CaCdBr4 [C2/m] by PBEsol+D3 (remark: without LO-TO splitting) -> highest-frequency Γ mode without LO–TO splitting 237 cm⁻¹
Sc2TaSbN4 [P-6m2] by PET-MAD-S 1.6 (machine-learned potential) (remark: without LO-TO splitting) -> highest-frequency Γ mode without LO–TO splitting 679 cm⁻¹
MnCoAlSi [F-43m], -0.75% uniaxial strain along [111] by GGA-PBE (remark: without LO-TO splitting) -> highest-frequency Γ mode without LO–TO splitting 374 cm⁻¹
ScTlSe2 [R-3m], -2.4% uniaxial strain along [0001] by GGA-PBEsol (remark: without LO-TO splitting) -> highest-frequency Γ mode without LO–TO splitting 261 cm⁻¹
AgCuAl2S4 [I-4] by GGA-PBE (remark: without LO-TO splitting) -> highest-frequency Γ mode without LO–TO splitting 431 cm⁻¹
GaAlAsSb [R3m], [0001], [1-100] shear strain component = +4.5% by GGA-PBEsol (remark: without LO-TO splitting) -> highest-frequency Γ mode without LO–TO splitting 351 cm⁻¹
K4HI3 [P4/mmm] by SevenNet-0 (machine-learned potential) (remark: without LO-TO splitting) -> highest-frequency Γ mode without LO–TO splitting 292 cm⁻¹
dicopper oxide [Pn-3m], [001], [110] shear strain component = +1.5% by PET-OMat-S (machine-learned potential) (remark: without LO-TO splitting) -> highest-frequency Γ mode without LO–TO splitting 619 cm⁻¹; vs observed: unstrained Cu2O (cuprite, Pn-3m): highest zone-centre phonon 605 cm⁻¹ (single crystal, infrared reflectance with Kramers-Kronig transformation)
C11b tungsten silicide by PET-MAD-S 1.6 (machine-learned potential) (remark: without LO-TO splitting) -> highest-frequency Γ mode without LO–TO splitting 449 cm⁻¹; vs observed: WSi2 (I4/mmm): highest zone-centre phonon 450 cm⁻¹ (film, Raman scattering)
2H-molybdenum(IV) telluride [P63/mmc], -2% [11-20] uniaxial strain by rev-vdW-DF2 (remark: without LO-TO splitting) -> highest-frequency Γ mode without LO–TO splitting 286 cm⁻¹; vs observed: unstrained MoTe2 (P63/mmc): highest zone-centre phonon 290 cm⁻¹ (micro-Raman)
Fe4PtNi3 [C2/m] by SevenNet-0 (machine-learned potential) (remark: without LO-TO splitting) -> highest-frequency Γ mode without LO–TO splitting 249 cm⁻¹
ErYHgCd [F-43m] by PET-OMat-S (machine-learned potential) (remark: without LO-TO splitting) -> highest-frequency Γ mode without LO–TO splitting 119 cm⁻¹
CuGe4Se3Te2 [R3m] by PET-OMAD-S (machine-learned potential) (remark: without LO-TO splitting) -> highest-frequency Γ mode without LO–TO splitting 179 cm⁻¹
stannous sulfide, 2D sheet by PET-OMat-S (machine-learned potential) (remark: without LO-TO splitting) -> highest-frequency Γ mode without LO–TO splitting 293 cm⁻¹
hafnium zirconate [Cmmm], biaxial ε∥ = +1%, (001) plane by GGA-PBE (remark: without LO-TO splitting) -> highest-frequency Γ mode without LO–TO splitting 746 cm⁻¹
CaGaSiH [P3m1] by PBE+D3 (remark: without LO-TO splitting) -> highest-frequency Γ mode without LO–TO splitting 1157 cm⁻¹
Sn2GeS3 [P-3m1] by GGA-PBE (remark: without LO-TO splitting) -> highest-frequency Γ mode without LO–TO splitting 230 cm⁻¹
SiGe5P8 [Pm] by PET-OMAD-S (machine-learned potential) (remark: without LO-TO splitting) -> highest-frequency Γ mode without LO–TO splitting 504 cm⁻¹
lithium orthoantimonate [I4/mmm], biaxial ε∥ = +0.8%, (001) plane by GGA-PBEsol (remark: without LO-TO splitting) -> highest-frequency Γ mode without LO–TO splitting 706 cm⁻¹
B1 indium mononitride, P = 3 GPa by GFN1-xTB (tight binding) (remark: without LO-TO splitting) -> highest-frequency Γ mode without LO–TO splitting 269 cm⁻¹; vs observed: InN (F-43m): highest zone-centre phonon 457 cm⁻¹ (film, Raman scattering)
CrCoAs [P4/nmm] by PET-OMat-S (machine-learned potential) (remark: without LO-TO splitting) -> highest-frequency Γ mode without LO–TO splitting 308 cm⁻¹
rutile SnO2 [P42/mnm], +3% biaxial strain in the (001) plane, other dimensions held by PET-OMat-S (machine-learned potential) (remark: without LO-TO splitting) -> highest-frequency Γ mode without LO–TO splitting 636 cm⁻¹; vs observed: unstrained SnO2 (rutile, P42/mnm): highest zone-centre phonon 779.2 cm⁻¹ (powder, Raman)
Ru2CoPtSi8 [P4mm] by MACE-MPA-0 (machine-learned potential) (remark: without LO-TO splitting) -> highest-frequency Γ mode without LO–TO splitting 358 cm⁻¹
ZrSiC2 [P63mc] by MACE-MPA-0 (machine-learned potential) (remark: without LO-TO splitting) -> highest-frequency Γ mode without LO–TO splitting 648 cm⁻¹